Calculated properties

* MnCu4Hg5 [P4/mmm]: PET-OMat-S (machine-learned potential) elastic constant C44 38.06 GPa, Poisson's ratio (Hill average) 0.391
* spinel NiRh2S4: DFT-PBEsol density of states within about 0.4 eV of the Fermi level 0.586 states/eV per atom
* La2Cu3ZnSn4 [P-4m2], +1.5% biaxial strain in the (001) plane, other dimensions held: mBEEF density of states within about 0.2 eV of the Fermi level 0.290 states/eV per atom
* Hf2ZrScNb4 [Cm]: DFT-HSE06 computed band gap 0.00 eV
* Mn2Fe2PdNi3 [C2/m]: PET-OMat-S (machine-learned potential) volume 12.4 Å³ per atom
* NaSbO3 [Cmcm]: DFT-PBEsol (remark: doubtful) hole mass (harmonic mean over directions) 1.438 m_e
* wurtzite CdTe [P63mc]: GW (G₀W₀@PBE) computed band gap 1.45 eV [experiment: CdTe (P63mc): band gap = 1.47 eV (film, UV-Vis absorption)]
* Ta [Fm-3m]: optB88-vdW (remark: doubtful: it includes the strain energy of another functional's geometry) energy relative to the Cccm structure 144.6 meV/atom
* LaMnAl6 [P4/mmm]: DFT-r2SCAN volume 19.6 Å³ per atom
* RaMoF6 [R-3m]: DFT-PBEsol largest spin moment on one atom 1.674 μB
* Y2Al3Si2 [C2/m], -3.6% biaxial strain in the (100) plane, other dimensions held: mBEEF density of states within about 0.2 eV of the Fermi level 0.267 states/eV per atom
* Ca2Au4AgSn3 [P-4m2]: DFT-PBEsol volume 22.8 Å³ per atom
* Ba2AlGeP [P21/m], on the lattice of Ba2AlSnP: DFT-r2SCAN mean distance to the nearest neighbour 2.721 Å, mean distance from the Ge site to its 2 nearest neighbours 2.652 Å
* LaTiO3 [Imma], on the lattice of LaGaO3: optB86b-vdW density of states within about 0.2 eV of the Fermi level 0.440 states/eV per atom
* RhFeNi2O6 [R3], R3 order with 100% unlike pairs: vdW-DF2 net moment 0.30 μB per atom
* Ru9Ni [P-6m2]: DFT-r2SCAN lattice constant a 2.700 Å, lattice constant c 21.08 Å, density 12.08 g/cm³, mean distance to the nearest neighbour 2.612 Å, shortest distance from Ni to its first shell of neighbours 2.561 Å, longest distance from Ni to its first shell of neighbours 2.700 Å
* PbCdF4 [P4/mmm]: LAK hole mass (harmonic mean over directions) 2.275 m_e
* Ru2Al3 [I4/mmm], -1.5% uniaxial strain along [100]: DFT-r2SCAN (remark: doubtful: the average over energy may be far from the value at the Fermi level itself, and can even change the other way) density of states within about 0.2 eV of the Fermi level 0.238 states/eV per atom
* LiFeBr2I2 [C2], +0.75% biaxial strain in the (001) plane: DFT-r2SCAN (remark: doubtful) hole mass (harmonic mean over directions) 2.059 m_e
* C12H4Cl4S4 [P21/c], at 3 GPa: DFT (LDA) hole mass (harmonic mean over directions) 4.983 m_e
* MnBPb [P21/m]: r2SCAN+rVV10 density of states within about 0.2 eV of the Fermi level 0.398 states/eV per atom, spin polarisation near the Fermi level -4.72 %, largest spin moment on one atom 3.698 μB
* Hf4Zr2FeAs2 [Amm2], -3% uniaxial strain along [010], other dimensions held: HSE12 density of states within about 0.2 eV of the Fermi level 0.436 states/eV per atom, energy relative to the unstrained cell 13.96 meV/atom, uniaxial stress, positive in tension -8.235 GPa
* CaAu4In2Sn [R-3m]: HSEsol+SOC (remark: doubtful: it relaxed to a cell whose proportions differ from the given one's by over 8%) volume 21.2 Å³ per atom
* MoCoNiSi6 [Imm2]: r2SCAN+rVV10 (remark: doubtful: it includes the strain energy of another functional's geometry) energy of formation -0.22 eV per atom
* SnC6Si [Amm2], +1% uniaxial strain along [010]: rev-vdW-DF2 energy relative to the unstrained cell 0.069 meV/atom, uniaxial stress, positive in tension 0.214 GPa
* Sr2NiReO6 [Fm-3m]: PET-OMat-S (machine-learned potential) lowest optical phonon at the zone centre (negative if imaginary) -114.9 cm⁻¹
* L12 FePd3 [Pm-3m], -1.6% uniaxial strain along [110]: HISS computed band gap 0.00 eV [experiment: unstrained FePd3 (Pm-3m): band gap = 0 eV (a metal, no gap)]
* K2CdSnBr6 [R3]: DFT-r2SCAN elastic Debye temperature 139.5 K
* Co2Hf3Ge4 [C2/m]: DFT-HSE06 volume 15.9 Å³ per atom
* HfS2 [P-3m1], on the lattice of HfSe2: rev-vdW-DF2 mean electron mass 0.72 electron masses
* BeZn3Se4 [P-43m], +3% uniaxial strain along [001], other dimensions held: PET-MAD-S 1.6 (machine-learned potential) energy relative to the unstrained cell 5.634 meV/atom, uniaxial stress, positive in tension 2.758 GPa
* MoAl [Pmma]: DFT (LDA) density of states within about 0.2 eV of the Fermi level 0.545 states/eV per atom, mean Fermi velocity 5.328 10⁵ m/s